Computed values

We ran GGA-PBEsol on TiB3N4 (Pm) and found that its elastic-constant Debye temperature T_D is 1131 K.
We ran r²SCAN on BaO (F-43m) and found that its average volume per atom is 26.0 Å3/atom.
We ran EAM (force field) on Al₃PtTi₂ (R3̄m, No. 166) (remark: doubtful: it relaxed to a cell whose proportions differ from the given one's by over 8%; without LO-TO splitting) and found that its highest phonon wavenumber at q = 0 (without LO–TO splitting) is 431 cm^-1.
We ran MS2 on Na2Zn2PAs (P-6m2) and found that its theoretical VBM–CBM gap is 1.06 eV.
We ran HSE on sphalerite (zinc sulfide) (ε_biax = +1% in the (111) plane, all other strains zero) and found that its theoretical VBM–CBM gap is 3.26 eV. When unstrained ZnS (cubic, F-43m) is measured, the band gap is 3.68 eV (298 K).
When BiLuO₄ (P2/c, No. 13) is calculated with GGA-PBEsol, the incompressibility is 142 GPa.
When AlBN₂ (Cm, No. 8) (ε_biax = +1% in the (100) plane, all other strains zero) is calculated with r²SCAN+rVV10, the elastic strain energy is 3.899 meV per atom and the average in-plane stress (tensile positive) is 7.326 GPa.
We ran vdW-DF-cx on AlYN₂ (P3m1, No. 156) and found that its theoretical minimum direct band gap is 2.447 eV.
We ran GGA-PBEsol on InCa₂KI₆ (R3, No. 146) (remark: doubtful) and found that its orientationally averaged effective hole mass (harmonic average) is 7.981 m₀.
We ran BEEF-vdW on Cd₃Mg₃S₄Se₂ (P4mm, No. 99) and found that its average volume per atom is 20.7 Å3/atom.
We ran PET-OMat-S (machine-learned potential) on L12 Mn₃Ge (+2% (001) biaxial strain) and found that its elastic strain energy is 4.430 meV per atom and its average in-plane stress (tensile positive) is 3.024 GPa.
We ran TASK on ReAlSi (I4mm) and found that its theoretical minimum direct band gap is 1.230 eV.
When NbHfCa₂N₄ (P2/m, No. 10) is calculated with MACE-MPA-0 (machine-learned potential), the average volume per atom is 12.8 Å3/atom.
We ran r²SCAN on BiCdMgLi₂Sb (Pmm2, No. 25) (+5.4% shear deformation between [001] and [100]) and found that its theoretical VBM–CBM gap is 0.69 eV.
When calcium zirconate (CaZrO₃) (R3c, No. 161) is calculated with PBEsol0, the incompressibility is 166 GPa. When CaZrO3 (Pnma) is measured, the bulk modulus is 154 GPa.
We ran GGA-PBEsol on FeNi2S4 (C2/m) (remark: doubtful: it relaxed to a cell whose proportions differ from the given one's by over 8%) and found that its magnetic moment is 0.05 μ_B/atom.
When AsOBr (P4/nmm, No. 129) (lattice fixed to that of SbOBr) is calculated with HSE06+D3(BJ), the theoretical minimum direct band gap is 1.890 eV.
When GeSi7 (Pm) is calculated with GFN1-xTB (tight binding), the average volume per atom is 22.3 Å3/atom.
We ran DD-r²SCANH on Mg₅CaP₄ (P3̄m1, No. 164) (ε_biax = +2.4% in the (0001) plane, all other strains zero) and found that its theoretical minimum direct band gap is 2.892 eV.
We ran SevenNet-l3i5 (machine-learned potential) on Sr3Ga3Ge2SbO14 (P321) (+3% biaxial strain in the (0001) plane, other dimensions held) and found that its elastic strain energy is 14.84 meV per atom and its average in-plane stress (tensile positive) is 5.316 GPa.
When Cu₄PdHf (F4̄3m, No. 216) is calculated with HSE, the frequency of the lowest Γ-point optical mode (negative values denote imaginary frequencies) is 98.84 cm^-1.
When AgCNS (R3m, No. 160) (ε_[11̄00] = +0.5%, uniaxial) is calculated with DFT-LDA, the average volume per atom is 20.5 Å3/atom. When unstrained AgCNS (C2/c) is measured, the volume is 18.00 Å³/atom (293 K, diffraction).
When aluminum niobate (AlNbO₄) (F4̄3m, No. 216) is calculated with DFT-LDA, the average electron effective mass is 2.26 m₀.
We ran TASK on CsKTe (F-43m) (remark: doubtful) and found that its orientationally averaged effective hole mass (harmonic average) is 3.045 m₀.
We ran r²SCAN on ordered AlSb₀.₆As₀.₄ (Cm, No. 8) (+0.75% (001) biaxial strain) and found that its average volume per atom is 26.9 Å3/atom.
When Fe₂LuLaO₆ (R32, No. 155) is calculated with r²SCAN, the E_form is -2.65 eV per atom.
When Sn₂Co₂Sr (I4/mmm, No. 139) is calculated with r²SCAN-L, the electronic density of states near the Fermi level (within about 0.2 eV) is 0.672 states/eV per atom.
We ran PET-OMAD-S (machine-learned potential) on PdAl2 (Fm-3m) and found that its average volume per atom is 17.0 Å3/atom.
When BaCsP (P4/nmm, No. 129) is calculated with GGA-PBEsol, the E_form is -0.69 eV per atom.
When AgCo₂Hf (P4/mmm, No. 123) is calculated with PBEsol+DMFT, the max. long-lived d moment (PM state) is 0.397 μ_B, the max. instantaneous d moment is 1.437 μ_B and the quasiparticle mass enhancement 1/Z is 1.755.
When GaSe (C2/m) is calculated with HSE06+D3(BJ), the theoretical minimum direct band gap is 2.104 eV. As measured, GaSe (P-6m2) has a smallest direct gap of 2.13 eV (10 K, quoted from Cingolani 1988).
We ran r²SCAN+SOC on SnGa₂Ni₂ (P3̄m1, No. 164) and found that its electronic density of states near the Fermi level (within about 0.2 eV) is 0.237 states/eV per atom.